{"formula": "PtCrO2", "sg": "R-3m", "case": "at the lattice parameters of PtCoO2", "xc": "GGA-PBEsol", "density of states within about 0.2 eV of the Fermi energy [states/eV per atom]": 0.236, "spin polarization near E_F [%]": 15.87, "max. atomic spin moment m_s [Bohr magnetons]": 2.708}
{"formula": "TaSnS4", "sg": "P-3m1", "xc": "r²SCAN", "remark": "doubtful: it includes the strain energy of another functional's geometry", "formation energy [eV atom⁻¹]": -0.8}
{"formula": "W3VS5Se3", "sg": "P3m1", "xc": "optB86b-vdW", "remark": "doubtful: it includes the strain energy of another functional's geometry", "formation energy [eV atom⁻¹]": -0.8}
{"formula": "B1 lead(II) telluride", "xc": "GGA-PBEsol", "density [g/cm3]": 8.343, "average nearest-neighbor distance [Å]": 3.218, "unit cell dimension a [Å]": 6.436, "⟨d_NN⟩ (Pb site, 6-fold coordination) [Å]": 3.218, "measured": "density = 8.15 g/cm³ (altaite, 298 K), a = 6.45 Å (single crystal, single-crystal X-ray diffraction)"}
{"formula": "ordered Ge1.5Si0.5C", "sg": "P63/mmc", "xc": "GGA-PBE", "density of states within about 0.4 eV of the Fermi energy [states/eV per atom]": 0.272}
{"formula": "tungsten disulphide", "sg": "P-3m1", "xc": "PBE+D3(BJ)", "bulk modulus B_0 [GPa]": 58, "measured": "WS2 (P63/mmc): bulk modulus = 61 GPa"}
{"formula": "Hf3Co2Si3", "sg": "Cmcm", "xc": "GGA-PBE", "computed band gap on the k-point mesh, which may exceed the true gap (0 if below 0.1 eV) [eV]": 0.00}
{"formula": "BaTiO2S", "sg": "P4/mmm", "xc": "GGA-PBEsol", "formation energy [eV atom⁻¹]": -2.5}
{"formula": "MgHgZn2Te4", "sg": "P-4m2", "xc": "GGA-PBE", "bulk modulus B_0 [GPa]": 38}
{"formula": "alpha-aluminum oxide", "sg": "R-3c", "xc": "LAK", "electron effective mass [m0]": 0.38}
{"formula": "defect chalcopyrite CdAl2Te4", "sg": "I-4", "case": "+3% biaxial strain in the (001) plane", "xc": "DFT-LDA", "unit cell dimension a [Å]": 6.223, "c [Å]": 11.28, "density [g/cm3]": 5.145, "average nearest-neighbor distance [Å]": 2.643, "shortest Al nearest-neighbour distance [Å]": 2.618, "longest Al bond length in the first coordination shell [Å]": 2.621, "measured": "unstrained CdAl2Te4 (defect chalcopyrite, I-4): a = 6.011, c = 12.21 Å (298 K, structure uncertain), density = 5.1 g/cm³ (structure assignment uncertain)"}
{"formula": "AuTeI", "sg": "P21/c", "case": "under biaxial strain of +3% in the (010) plane, other dimensions fixed", "xc": "SevenNet-l3i5+D3(BJ) (machine-learned potential)", "remark": "doubtful: it relaxed to a cell whose proportions differ from the given one's by over 8%", "strain-induced change in total energy [meV atom⁻¹]": 8.523, "mean in-plane normal stress in the tension-positive convention [GPa]": 1.314}
{"formula": "Ga3AsSb2", "sg": "I-4m2", "xc": "GGA-PBEsol", "density [g/cm3]": 5.499, "average nearest-neighbor distance [Å]": 2.565, "unit cell dimension a [Å]": 4.227, "c [Å]": 17.84, "⟨d_NN⟩ (Ga site, 4-fold coordination) [Å]": 2.585}
{"formula": "CdZn6O7", "sg": "Imm2", "case": "biaxially strained by +0.8% in the (010) plane", "xc": "GGA-PBEsol", "hole effective mass m_h* harmonically averaged over directions [m0]": 0.213, "strain-induced change in total energy [meV atom⁻¹]": 0.845, "mean in-plane normal stress in the tension-positive convention [GPa]": 1.524}
{"formula": "Ca3ZnO4", "sg": "Pm-3m", "xc": "rigid-ion Morse (force field)", "volume per atom [Å3/atom]": 13}
{"formula": "SnSeTe", "sg": "P63mc", "case": "external pressure of 1.5 GPa", "xc": "vdW-DF-C09", "density of states within about 0.2 eV of the Fermi energy [states/eV per atom]": 0.614}
{"formula": "γ-gallium(II) selenide", "sg": "R3m", "case": "biaxially strained by -2% in the (0001) plane", "xc": "PBE0@PBE", "remark": "doubtful: the step to a band edge, which was taken from another method's bands, may not hold here", "computed smallest valence-to-conduction band gap at the same k-point [eV]": 2.597, "measured": "unstrained GaSe (R3m): band gap = 2.0 eV"}
{"formula": "Al3As2Sb", "sg": "Imm2", "case": "+2% biaxial strain in the (001) plane", "xc": "HSE06@PBE", "computed smallest valence-to-conduction band gap at the same k-point [eV]": 1.756}
{"formula": "ZrWS4", "sg": "P-6m2", "case": "biaxially strained by +2% in the (0001) plane", "xc": "r²SCAN", "remark": "doubtful: the average over energy may be far from the value at the Fermi level itself, and can even change the other way", "density of states within about 0.2 eV of the Fermi energy [states/eV per atom]": 0.178}
{"formula": "titanium orthosilicate", "sg": "F-43m", "xc": "PET-MAD-S 1.6 (machine-learned potential)", "min. optical phonon freq. at Γ (imag. as negative) [cm-1]": -34.59}
{"formula": "ordered Hf0.5Zr0.5O2", "sg": "P-4m2", "xc": "PW91", "computed smallest valence-to-conduction band gap at the same k-point [eV]": 4.393}
{"formula": "body-centered cubic tantalum metal", "xc": "GGA-PBE", "bulk modulus B_0 [GPa]": 194, "measured": "bulk modulus = 190 GPa (adiabatic)"}
{"formula": "Ga2AlAs3", "sg": "Imm2", "case": "-0.8% [010] uniaxial strain", "xc": "GGA-PBEsol", "volume per atom [Å3/atom]": 23}
{"formula": "lanthanum disilicide", "sg": "I4/mmm", "xc": "r²SCAN", "min. optical phonon freq. at Γ (imag. as negative) [cm-1]": 177.5}